compound; space group; case; theory; remark; result; experimental value
In3AsSb2; Imm2; -; PBE+D3(BJ); -; ΔH_f -0.1 eV/atom; -
ordered Mg0.5Zn0.5Se; R3m; -; PW91; -; electron effective mass 0.13 m_0; -
nickel(II) metavanadate; -; 2D sheet, in-plane strain: +1%, biaxial; PBEsol+U; doubtful; hole effective mass m_h* harmonically averaged over directions 2.314 m_0; -
rock-salt stannous selenide; -; -; DFT-PBE; -; volume 28 Å^3/atom; volume 27.27 Å³/atom (diffraction)
SnSi3; R3m; -; GFN1-xTB (tight binding); -; volume 24 Å^3/atom; -
In2NP; P-4m2; -; PET-OMAD-S (machine-learned potential); -; volume 20 Å^3/atom; -
GaBNSb; R3m; -; SevenNet-0 (machine-learned potential); without LO-TO splitting; maximum zone-center phonon frequency (no LO-TO splitting) 995 1/cm; -
nickel orthogermanate; Fd-3m; (001) biaxial strain, ε_∥ = +1.5%, ε_⊥ = 0; CHGNet 0.3.0 (machine-learned potential); -; "strain energy 4.016 meV/atom; average in-plane normal stress (+ tensile, − compressive) 3.971 GPa"; -
PtNi3; P2/m; -; LAK; doubtful; volume 13 Å^3/atom; -
PbBi6Se10; R-3m; -; GFN1-xTB (tight binding); -; volume 26 Å^3/atom; -
Mg2ZnO3; P-3m1; (0001) biaxial strain, ε_∥ = +2%, ε_⊥ = 0; HSE06@PBE; -; calculated band-gap energy 5.0 eV; -
Ti2PdNiSi2; P21/m; -; PET-OMat-S (machine-learned potential); -; incompressibility 165 GPa; -
yttrium orthotantalate; P21; biaxial ε_∥ = +2.4%, (001) plane; DFT-PBEsol; doubtful; hole effective mass m_h* harmonically averaged over directions 2.551 m_0; -
GaIn2PAs2; P3m1; -; DFT-PBEsol; -; "D_calc 5.231 g/cm³; ⟨d_NN⟩ 2.493 angstrom; unit cell dimension a 4.155 angstrom; cell length c 10.20 angstrom; ⟨d⟩ from the In site to its 4 NNs 2.582 angstrom"; -
RhCo; Pm-3m; -; DFT-PBE; -; volume 13 Å^3/atom; -
CdMgSSe; P3m1; +1% biaxial strain in the (11-20) plane; DFT-PBE; -; lattice strain perpendicular to the (11-20) planes -0.991 %; -
WIr; P4/mmm; -; DFT-PBE; -; "D_calc 20.57 g/cm³; ⟨d_NN⟩ 2.776 angstrom; unit cell dimension a 2.776 angstrom; cell length c 3.939 angstrom; ⟨d⟩ from the Ir site to its 12 NNs 2.779 angstrom"; -
MgTiCl3; Cmcm; -; DFT-PBE; -; volume 22 Å^3/atom; -
ordered Sn0.5GeSi1.5N4; C2; biaxial ε_∥ = +1%, (001) plane; WC; doubtful; hole effective mass m_h* harmonically averaged over directions 1.348 m_0; -
BaCd2CTe; P3m1; -; DFT-PBE; -; incompressibility 45 GPa; -
Ga5Al3N3As5; P3m1; -; DFT (LDA); -; near-Fermi-level density of states (DOS, window half-width ≈ 0.4 eV) 0.072 states/eV per atom; -
SnSi5C3Ge3; Cm; -; GFN1-xTB (tight binding); -; near-Fermi-level density of states (DOS, window half-width ≈ 0.4 eV) 0.184 states/eV per atom; -
CoPd; P3m1; +0.75% uniaxial strain along [1-100]; EAM (force field); -; volume 13 Å^3/atom; -
NaSnS2; Imma; -; SevenNet-l3i5 (machine-learned potential); -; "shear sound speed (polycrystalline) 2.497 km/s; θ_D from elastic constants 293.4 K"; -